Calculated properties

Q: What does PBE give for CaB₆ (Pm3̄m)?
A: The V/N is 10 Å^3/atom.
Experiment gives CaB6 (Pm-3m) a volume of 10.17 Å³/atom (diffraction).

Task: estimate the r2SCAN+D3(BJ) result for Suzuki-type Na₆CdCl₈ (remark: doubtful).
Answer: reciprocal of the direction-averaged inverse hole effective mass 2.123 mₑ

Q: What does PBE+D3(BJ) give for InGaAlAs₃ (P3m1) (uniaxial [112̄0] strain of +0.75%)?
A: The V/N is 25 Å^3/atom.

Task: estimate the PBE0 result for WSSe (P3̄m1).
Answer: calculated lowest direct band-gap energy E_dir 3.018 eV
Experimentally, WSSe (alloy, P63/mmc) has an optical gap of 1.77 eV (1 layer, micro-photoluminescence peak).